First-principles data

Compound & Space group & Case & lab value & Functional & Result \\
\hline
Ba2CdUO6 & Fm-3m & - & - & HSE06 & calculated min. direct gap 3.678 eV \\
LuSF & R-3m & +2.25% shear strain between [0001] and [11-20] & - & HSE06 & calculated min. direct gap 4.296 eV; reciprocal of the direction-averaged inverse hole effective mass 0.536 m0 \\
K2PdF3I & Amm2 & - & - & HSEsol & calculated min. direct gap 1.667 eV \\
Mg2SrUO6 & R-3 & - & - & DD-r2SCANH & calculated min. direct gap 5.316 eV \\
Li2MgF4 & Cmmm & - & - & ωB97X & calculated min. direct gap 15.27 eV \\
MgCdZn4O6 & P3 & +3% biaxial strain in the (0001) plane & - & evGW@r2SCAN & calculated min. direct gap 3.235 eV \\
N2S3O & Cc & - & - & HSEsol & calculated min. direct gap 3.167 eV \\
Rb2CuAgHfTe4 & C222 & - & - & PBEsol & calculated min. direct gap 1.585 eV \\
MgZn3S3Te & P3m1 & [0001], [1-100] shear strain component = +4.5% & - & HSE06 & calculated min. direct gap 1.326 eV \\
Ba4Sr3MgSi4 & Pm & - & - & evGW0@r2SCAN & calculated min. direct gap 0.311 eV \\
anatase TiO2 & I41/amd & +2.25% shear strain between [001] and [100] & unstrained TiO2 (anatase, I41/amd): smallest direct gap = 3.98 eV (experiment quoted from earlier work) & r2SCAN & calculated min. direct gap 2.877 eV \\
AgZn2GaO4 & I-42m & - & - & HSE06 & calculated min. direct gap 1.884 eV \\